DFT results

| Formula | Symmetry | Method | Result | experiment |
|---|---|---|---|---|
| RuFeMg2O6 | No. 146 | r²SCAN+U shifted to the HSE06 gap | calculated absorption onset energy minus bandgap 0.27 eV; photon energy at which the direct absorption coefficient reaches 10 μm⁻¹ 2.85 eV; direct absorption coefficient at 589 nm 0.00 per μm; ideal solar conversion efficiency of a 0.5 micron thick PV cell without phonon-assisted absorption 7.1 % | - |
| Sc5RhAg4 | P4/mmm | DFT (r2SCAN) | resistivity × MFP, worst axis 14.1 ×10⁻¹⁶ Ω m² | - |
| C16H12N8S2 | No. 2 | hybrid DFT (HSE06) | calculated E_g^dir 2.82 eV; bandgap calculated with spin–orbit coupling (SOC) 2.78 eV | - |
| SnPdTe4 | No. 10 | r²SCAN+rVV10 | reflectance at 450 nm 69 %; reflectance at 550 nm 75 %; reflectance at 633 nm 75 %; reflectance at 650 nm 75 % | - |
| yellow HgI2 | No. 36 | r²SCAN+rVV10 | density of states effective mass for electrons 0.83 m_0; conduction-band effective DOS at 300 K 1.9e+19 cm^-3; gap to the next-higher conduction band 0.21 eV; effective mass of a hole (m*_h) 1.5 m_0; effective hole mass for density of states calculations 3.3 m_0; N_v at 300 K 1.5e+20 cm^-3 | HgI2 (phase not stated): hole mass 1.03 m_e (single crystal, in the basal plane, 1.2 K, cyclotron resonance) |
| SnPtSc2 | No. 123 | DFT (r2SCAN) | mean Bader effective charge Q_B of Sc 1.54 e; mean Bader effective charge Q_B of Pt -1.88 e; mean Bader effective charge Q_B of Sn -1.19 e | - |
| C21H16O3 | P21 | r²SCAN+rVV10 shifted to the HSE06 gap | index of refraction at 589 nm along a principal axis tilted 18° from a 1.91; real part of the refractive index for E ∥ b at 589 nm 1.93; 589 nm refractive index for polarization 22° off the c-axis 1.98 | - |
| MgSe | I4/m | r²SCAN+rVV10 | bandgap pressure coefficient α_P 87.8 meV/GPa; calculated dE_g/d ln V -3.20 eV; calculated dE_g^dir/d ln V -3.20 eV; bulk modulus 36.4 GPa | MgSe (Fm-3m): bulk modulus 62.8 GPa (powder, energy-dispersive X-ray diffraction under pressure) |
| Y2PCl2 | No. 164 | r²SCAN+rVV10 | ε_2 at 3 eV excluding the intraband (Drude) term 2.8; ε_2 at 5 eV excluding the intraband (Drude) term 3.2 | - |
| V5NaTe8 | No. 8 | r²SCAN+rVV10 | E_hull 43 meV per atom; cohesive energy 3.87 eV atom⁻¹; volumetric mass density 5.97 g/cm³; DFT+SOC formation energy -0.588 eV atom⁻¹ | - |
| C6H14CuN2O5 | No. 15 | r²SCAN+rVV10 | valence-band hole effective mass at an angle of 2° to a 16 m_0; effective hole mass parallel to b 24 m_0 | - |
| CuAg3F7 | No. 9 | r²SCAN+U | electric field gradient V_zz at Cu -20.3 ×10²¹ V/m²; (V_xx − V_yy)/V_zz at the Cu site 0.14; Cu quadrupolar coupling magnitude 108 MHz; highest NQR transition frequency for Cu 54.2 MHz | - |